{"compound": "Al2MnNi", "space_group": "P4/mmm", "system": "-1.5% biaxial strain in the (100) plane", "method": "PBE", "density of states within about 0.2 eV of the Fermi level [states/eV per atom]": 0.454, "mean Fermi velocity [10⁵ m/s]": 4.414, "spin polarisation near the Fermi level [%]": -21.31, "largest spin moment on one atom [μB]": 2.158, "energy relative to the unstrained cell [meV/atom]": 4.787, "mean in-plane stress, positive in tension [GPa]": -3.881}
{"compound": "NbSn2S6", "space_group": "P-3m1", "method": "rev-vdW-DF2", "formation energy [eV/atom]": -0.70}
{"compound": "Ge2Si", "space_group": "I-4m2, #119", "system": "(110) plane strained biaxially by +2%", "method": "Tersoff (force field)", "remark": "without LO-TO splitting", "highest zone-center phonon frequency [cm-1]": 426}
{"compound": "Al4Cu2NiAg", "space_group": "Pmmm, #47", "method": "PET-OMat-S (machine-learned potential)", "volume [Å³/atom]": 13.8}
{"compound": "CaMgO2", "space_group": "R-3m, #166", "system": "(11-20) plane strained biaxially by +2%", "method": "HSE06@PBE", "calculated band gap [eV]": 5.95}
{"compound": "GeTiO2Se", "space_group": "Pmm2", "method": "revTPSS", "volume [Å³/atom]": 15.5}
{"compound": "FeCdO2", "space_group": "Pmmm, #47", "method": "PBEsol", "net magnetic moment [μB/atom]": 0.00}
{"compound": "SnAu5", "space_group": "R32, #155", "method": "PBE", "volume [Å³/atom]": 19.1, "experimental value": "volume = 17.88 Å³/atom (diffraction)"}
{"compound": "Mg6SeSTe4", "space_group": "P3, #143", "method": "SevenNet-l3i5 (machine-learned potential)", "formation energy [eV/atom]": -1.01}
{"compound": "CoAs", "space_group": "P6_3/mmc, #194", "method": "PBEsol", "volume [Å³/atom]": 13.2, "experimental value": "CoAs (Cmcm): volume = 13.43 Å³/atom (diffraction)"}
{"compound": "RuCo3", "space_group": "C2/m", "method": "PET-OMat-S (machine-learned potential)", "volume [Å³/atom]": 11.6}
{"compound": "Sn2CuPt", "space_group": "P-3m1, #164", "method": "PET-OMat-S (machine-learned potential)", "bulk modulus [GPa]": 98}
{"compound": "InTi2N MAX phase", "method": "PBE+SOC", "remark": "doubtful: it includes the strain energy of another functional's geometry", "formation energy [eV/atom]": -1.07}
{"compound": "Co4TbB", "space_group": "P6/mmm, #191", "method": "PBE", "volume [Å³/atom]": 12.4}
{"compound": "LiBiZr2Se6", "space_group": "Pmm2", "system": "at 1.5 GPa", "method": "PBE0", "calculated band gap [eV]": 1.73}
{"compound": "In2Ga2AlN5", "space_group": "R3m", "system": "+2% uniaxial strain along [11-20]", "method": "PET-OMat-S (machine-learned potential)", "energy relative to the unstrained cell [meV/atom]": 3.436, "uniaxial stress, positive in tension [GPa]": 4.927}
{"compound": "h-ScN", "space_group": "P6_3/mmc, #194", "method": "PBEsol", "remark": "doubtful", "mean electronic relative permittivity": 8.226, "long-wavelength refractive index (mean over directions)": 2.868, "experimental value": "ScN (Fm-3m): electronic permittivity = 8.3 (film, spectroscopic ellipsometry), refractive index = 2.46"}
{"compound": "NiAs-type MoN", "space_group": "P6_3/mmc, #194", "system": "shear strain of +3% between the [0001] and [11-20] directions", "method": "PBE", "calculated band gap [eV]": 0.00, "experimental value": "unstrained MoN (phase not stated): band gap = 0 eV (a metal, no gap)"}
{"compound": "Al2Zn3Ge3N8", "space_group": "Cmm2, #35", "method": "PBE", "density of states within about 0.4 eV of the Fermi level [states/eV per atom]": 0.026}
{"compound": "Mn3GaN", "space_group": "Pm-3m", "system": "+1.5% biaxial strain in the (001) plane, other dimensions held", "method": "LDA", "net magnetic moment [μB/atom]": 0.60}
{"compound": "GeSb2Te4", "space_group": "I-4m2, #119", "system": "under 0.5 GPa pressure", "method": "PBEsol", "volume [Å³/atom]": 30.4}
{"compound": "bcc Sr", "method": "LDA (VWN)", "density of states within about 0.2 eV of the Fermi level [states/eV per atom]": 1.075, "mean Fermi velocity [10⁵ m/s]": 2.941}
{"compound": "FeInO3", "space_group": "Pm-3m, #221", "method": "r2SCAN", "net magnetic moment [μB/atom]": 0.66}
{"compound": "MoTiN2", "space_group": "P-6m2, #187", "system": "(0001) plane strained biaxially by +0.8%", "method": "PBE", "volume [Å³/atom]": 10.1}
{"compound": "Ru2Gd", "space_group": "Fd-3m, #227", "system": "(001) plane strained biaxially by +1.2%", "method": "LDA", "calculated band gap [eV]": 0.00}
{"compound": "Sc4In4AlGaN10", "space_group": "Pm", "method": "PBE", "remark": "doubtful: it includes the strain energy of another functional's geometry", "formation energy [eV/atom]": -0.87}
{"compound": "Ga3AlP3As", "space_group": "Amm2", "method": "PBE", "volume [Å³/atom]": 21.5}
{"compound": "LiLuO2", "space_group": "R-3m", "method": "PBE0@PBE", "calculated band gap [eV]": 7.18}
{"compound": "Ag2PbTiO4", "space_group": "P-3m1", "system": "at 4 GPa", "method": "MACE-MPA-0 (machine-learned potential)", "volume [Å³/atom]": 14.6}
{"compound": "γ-Fe2SiO4", "space_group": "Fd-3m", "method": "WC", "density of states within about 0.4 eV of the Fermi level [states/eV per atom]": 0.401, "spin polarisation near the Fermi level [%]": -99.46, "largest spin moment on one atom [μB]": 3.505, "experimental value": "Fe2SiO4 (Pnma): ordered moment = 4.4 μB (single crystal, for Fe, single-crystal neutron diffraction)"}
{"compound": "Ta3W2C5", "space_group": "C2/m", "method": "PET-OMat-S (machine-learned potential)", "lowest optical phonon at the zone centre (negative if imaginary) [cm⁻¹]": 80.62}
{"compound": "ZrGe2SiO8", "space_group": "P3m1", "method": "PBEsol", "mean electron effective mass [m_e]": 0.52}